DFT results

- double perovskite Sr2ZnIrO6 in P2_1/c: r2SCAN calculated band gap 0.6 eV
- monoclinic La2Be2O5 in C2/c: HSEsol calculated direct gap Eg^dir 5.74 eV, D_calc 6.25 g cm⁻³, energy relative to competing phases 6 meV per atom [lab value: density 6.061 g/cm³ (monoclinic, single crystal)]
- rhombohedral Ca3Pt7B2 in R-3m: PBEsol ωln including spin–orbit interaction 16.0 meV, λ⟨ω²⟩ with SOC 110 meV²
- HgIn4Te3 in I4/mcm: r2SCAN+rVV10 B0 37 GPa
- trigonal MgAl2Si2 in P-3m1: r2SCAN, at 300 K with vibrations V(300 K) from r2SCAN with phonon contributions 19.37 Å3/atom
- hexagonal BaFe2O4 in P6_3: HSE06 calculated band gap 4.6 eV
- LiVF3 in R3c, temperature: 300: Boltzmann equation in the hybrid HSE06 mean frequency-normalised phonon linewidth at 300 K from HSE06 Boltzmann transport 4.44 %, HSE06 BTE fraction of phonon thermal conductivity arising from intermode tunneling at 300 K 19.59 %
- tetragonal BeZnGe2Sb4 in I-42m: HSE06 enthalpy of formation 0.0 eV atom⁻¹
- tetragonal AuInSe2 in I-42m: r2SCAN+rVV10 net spin moment 0.0 μ_B/atom
- LaNi4In6 in I-42m: phonons alone in r2SCAN, at 300 K electron mean free path λ at 300 K (r2SCAN, with any SOC correction) 6.9 nm, phonon-limited electrical resistivity at 300 K (r2SCAN, including any spin-orbit correction) 55.52 μΩ cm
- monoclinic Hf4Fe2In5 in P2/m: r2SCAN D_calc 10.52 g cm⁻³, energy relative to competing phases 7 meV per atom, cohesive energy (E_coh) 4.50 eV atom⁻¹, electronic DOS g(EF) 0.40 per eV per atom
- rhombohedral RhTe6I3 in R-3c: strained cells' stresses (r2SCAN+rVV10) longitudinal modulus CL as entered in AMSET 32 GPa
- L21 Pd2MnIn: r2SCAN, for the best-conducting or the mean polarisation (remark: above a zero of ε1 at 2.54 eV that is too damped to count) lowest plasmon energy ħω_p (highest-conductivity or averaged polarization) 11.89 eV
- tetragonal Ba5Sb3O in I4/mcm: r2SCAN+rVV10 maximum local moment m_max 0.23 Bohr magnetons, saturation magnetic polarisation Js 0.00 T, energy change from FM to the most stable non-FM ordering -6 meV per magnetic atom
- orthorhombic Ag2BiO3 in Pnn2: r2SCAN calculated band gap 1.0 eV [lab value: optical gap 1.25 eV (roughly, at an unstated temperature, by spectroscopic ellipsometry, on a polycrystal)]
- tetragonal HfZrTi2As2 (112) surface in I4mm: r2SCAN specific surface energy 1.7 J/m2
- tetragonal Ag2MgSiTe4 in I-4, temperature: 900, bands: hse06, carriers: holes, doping: 19: AMSET without the carriers' screening of phonons (r2SCAN's bands fitted to HSE06's, with spin-orbit coupling) S (AMSET, p = 10¹⁹ cm⁻³, T = 900 K) 463 μV/K, AMSET power factor S²σ at optimal hole doping at 900 K 13.7 μW/(cm K²), (S²σ)_max for hole doping along the highest-PF axis (AMSET, T = 900 K) 15.3 μW/(cm K²), AMSET peak σS² along the most favorable axis divided by σS² along the least favorable axis at equal p-type doping and 900 K 1.2, peak p-type ZT at 900 K with an assumed lattice thermal conductivity 0.86
- triclinic Ba10Bi7Nb3O30 (211) surface in P-1: r2SCAN+rVV10 specific surface energy 0.7 J/m2
- monoclinic Ca2TbRuO6 in P2_1/c: r2SCAN B0 153 GPa
- orthorhombic Mn3Ir5 (221) surface in Cmmm: r2SCAN WF 5.0 eV
- rhombohedral Sr3Nb2O8 in R-3: r2SCAN+rVV10 average volume per atom 15 Å3/atom
- tetragonal AgIn3P2Te2 in P-4m2: strained cells' levels (r2SCAN, without spin-orbit coupling) valence-band deformation potential 2.2 eV
- orthorhombic ThCu3 in Cmcm: r2SCAN net spin moment 0.0 μ_B/atom
- orthorhombic YCoGa2 in Cmmm: r2SCAN+rVV10 D_calc 6.72 g cm⁻³, energy relative to competing phases 39 meV per atom, cohesive energy (E_coh) 4.40 eV atom⁻¹, electronic DOS g(EF) 0.48 per eV per atom